DFT results

1. cobalt indium manganese oxide CoInMnO₄ [C2/c, #15]: PBE+U unit-cell parameter a 8.564 Å, lattice parameter b 8.650 Å, unit-cell edge length c 6.201 Å, angle β between the conventional lattice vectors a and c 132.5 °
2. trigonal BaSi₂, -1.5% biaxial strain in the (0001) plane: DFT (PBE) unit-cell parameter a 4.009 Å, unit-cell edge length c 5.399 Å, mass density 4.277 g/cm3, avg. NN distance r_NN 2.711 Å, shortest bond length from Si to its first coordination sphere 2.418 Å, maximum distance from Si to its first-shell neighbors 2.418 Å; vs expt.: BaSi2 (high-pressure form, EuGe2 type, P-3m1): density = 4.26 g/cm³; unstrained BaSi2 (P-3m1): a = 4.065, c = 5.347 Å (polycrystal, powder XRD)
3. SnGeSSe₃ [P3m1, #156], -1% uniaxial strain along [1-100]: r2SCAN+D3(BJ) unit-cell parameter a 3.644 Å, unit-cell edge length c 12.27 Å, mass density 5.384 g/cm3, avg. NN distance r_NN 2.577 Å, shortest bond length from Sn to its first coordination sphere 2.564 Å, maximum distance from Sn to its first-shell neighbors 2.666 Å
4. nickel copper nitride Ni₂Cu₂N [P4/mmm, #123]: DFT (PBEsol) unit-cell parameter a 3.770 Å, unit-cell edge length c 3.641 Å, mass density 8.293 g/cm3, avg. NN distance r_NN 2.006 Å, shortest bond length from Ni to its first coordination sphere 1.821 Å, maximum distance from Ni to its first-shell neighbors 2.666 Å
5. CoNi2Cu4 [Imm2], +2.25% uniaxial strain along [010]: DFT (PBE) unit-cell parameter a 2.485 Å, lattice parameter b 3.718 Å, unit-cell edge length c 17.51 Å, mass density 8.839 g/cm3, avg. NN distance r_NN 2.463 Å, shortest bond length from Co to its first coordination sphere 2.449 Å
6. rock salt LaTe: DFT (PBE) unit-cell parameter a 6.484 Å, mass density 6.494 g/cm3, avg. NN distance r_NN 3.242 Å; vs expt.: a = 6.41 Å (rock-salt), density = 6.68 g/cm³ (cubic, theoretical density)
7. ZrTiPd2Si4 [Pm]: DFT (PBEsol) unit-cell parameter a 4.842 Å, lattice parameter b 3.736 Å, unit-cell edge length c 6.727 Å, mass density 6.335 g/cm3, avg. NN distance r_NN 2.474 Å, angle β between the conventional lattice vectors a and c 90.30 °
8. GeSi₉ [R3m, #160]: DFT (PBEsol) unit-cell parameter a 3.859 Å, unit-cell edge length c 47.23 Å, mass density 2.662 g/cm3, avg. NN distance r_NN 2.356 Å
9. gadolinium nitride GdN [Fm3̄m, #225], at 12 GPa: DFT (PBEsol) unit-cell parameter a 4.818 Å, mass density 10.17 g/cm3, avg. NN distance r_NN 2.409 Å, shortest bond length from Gd to its first coordination sphere 2.409 Å, maximum distance from Gd to its first-shell neighbors 2.409 Å, ΔV/V -6.349 %; vs expt.: GdN (NaCl type, Fm-3m) at ambient pressure: a = 4.99 Å; GdN (cubic, Fm-3m) at ambient pressure: density = 9.1 g/cm³ (298 K)
10. Ga₂InPAs₂ [P3m1, #156]: DFT (LDA) unit-cell parameter a 4.011 Å, unit-cell edge length c 9.896 Å, mass density 5.239 g/cm3, avg. NN distance r_NN 2.418 Å
11. CsLaCl4 [R-3m], at 1.5 GPa: DFT (PBEsol) unit-cell parameter a 4.955 Å, unit-cell edge length c 26.08 Å, mass density 3.716 g/cm3, avg. NN distance r_NN 2.888 Å, shortest bond length from Cs to its first coordination sphere 3.294 Å, maximum distance from Cs to its first-shell neighbors 3.638 Å
12. tantalum niobium oxide TaNbO₅ [Pmc2₁, #26], -1.5% uniaxial strain along [010]: DFT (PBE) unit-cell parameter a 3.591 Å, lattice parameter b 5.671 Å, unit-cell edge length c 12.15 Å, mass density 4.750 g/cm3, avg. NN distance r_NN 1.864 Å, shortest bond length from Ta to its first coordination sphere 1.820 Å
13. GeSe [Cmcm, #63]: rev-vdW-DF2 unit-cell parameter a 4.018 Å, lattice parameter b 11.29 Å, unit-cell edge length c 4.052 Å, mass density 5.482 g/cm3, avg. NN distance r_NN 2.529 Å; vs expt.: GeSe (orthorhombic, Pnma): density = 5.6 g/cm³ (298 K)
14. strontium scandium manganese oxide Sr₄ScMn₂O₉ [Fmm2, #42]: PBE+U unit-cell parameter a 5.485 Å, lattice parameter b 29.22 Å, unit-cell edge length c 5.547 Å
15. Ta4Ru2C3N3 [P-62m]: DFT (PBEsol) unit-cell parameter a 5.068 Å, unit-cell edge length c 5.678 Å, mass density 13.20 g/cm3, avg. NN distance r_NN 2.187 Å, shortest bond length from N to its first coordination sphere 2.175 Å, maximum distance from N to its first-shell neighbors 2.286 Å
16. GeSi₇ [R3m, #160], -3% uniaxial strain along [0001]: DFT (PBEsol) unit-cell parameter a 3.885 Å, unit-cell edge length c 36.67 Å, mass density 2.798 g/cm3, avg. NN distance r_NN 2.326 Å, shortest bond length from Si to its first coordination sphere 2.310 Å, maximum distance from Si to its first-shell neighbors 2.370 Å
17. sodium lanthanum manganese oxide NaLaMn₂O₆ [P4/mmm, #123], +1.6% uniaxial strain along [110]: DFT (PBEsol) (remark: not the ground state) unit-cell parameter a 3.769 Å, unit-cell edge length c 7.560 Å, mass density 5.689 g/cm3, avg. NN distance r_NN 2.020 Å, shortest bond length from La to its first coordination sphere 2.583 Å, maximum distance from La to its first-shell neighbors 2.691 Å
18. manganese cobalt nitride Mn₂Co₂N [Cmmm, #65], +0.5% uniaxial strain along [100]: DFT (PBE) unit-cell parameter a 5.765 Å, lattice parameter b 6.472 Å, unit-cell edge length c 2.810 Å, mass density 7.657 g/cm3, avg. NN distance r_NN 1.914 Å, shortest bond length from N to its first coordination sphere 1.880 Å
19. gallium aluminum oxide GaAlO₃ [R3̄, #148], -0.8% biaxial strain in the (0001) plane: DFT (PBE) unit-cell parameter a 4.890 Å, unit-cell edge length c 13.46 Å, mass density 5.172 g/cm3, avg. NN distance r_NN 1.890 Å, shortest bond length from Ga to its first coordination sphere 1.926 Å, maximum distance from Ga to its first-shell neighbors 2.121 Å
20. intermetallic AgCuAu₂Sn₂ [Cmcm, #63], +2.4% biaxial strain in the (001) plane: DFT (PBE) unit-cell parameter a 13.87 Å, lattice parameter b 6.079 Å, unit-cell edge length c 5.785 Å, mass density 10.93 g/cm3, avg. NN distance r_NN 2.773 Å, shortest bond length from Sn to its first coordination sphere 2.814 Å
21. Cd₂Pb₈S₅Te₅ [Cm, #8]: DFT (PBE) unit-cell parameter a 31.83 Å, lattice parameter b 4.392 Å, unit-cell edge length c 9.075 Å, mass density 7.129 g/cm3, avg. NN distance r_NN 2.871 Å, angle β between the conventional lattice vectors a and c 100.1 °
22. B1 NaBr, at 6 GPa: DFT (r2SCAN) unit-cell parameter a 5.597 Å, mass density 3.899 g/cm3, avg. NN distance r_NN 2.798 Å, shortest bond length from Br to its first coordination sphere 2.798 Å, maximum distance from Br to its first-shell neighbors 2.798 Å, ΔV/V -16.02 %; vs expt.: NaBr (NaCl structure, Fm-3m) at ambient pressure: a = 5.977 Å (299 K); NaBr (cubic, Fm-3m) at ambient pressure: density = 3.202 g/cm³ (single crystal, 300 K)
23. CoFe [Cmmm]: DFT (PBE) unit-cell parameter a 2.825 Å, lattice parameter b 4.034 Å, unit-cell edge length c 3.998 Å, mass density 8.366 g/cm3, avg. NN distance r_NN 2.448 Å, minimum distance from Co to any other atom 2.448 Å; vs expt.: CoFe (wairauite, Pm-3m): density = 8.2 g/cm³
24. intermetallic V₃Al [Pm3̄n, #223], no spin: DFT (PBE) unit-cell parameter a 4.814 Å, mass density 5.352 g/cm3, avg. NN distance r_NN 2.478 Å; vs expt.: V3Al (A15, Pm-3n): a = 4.85 Å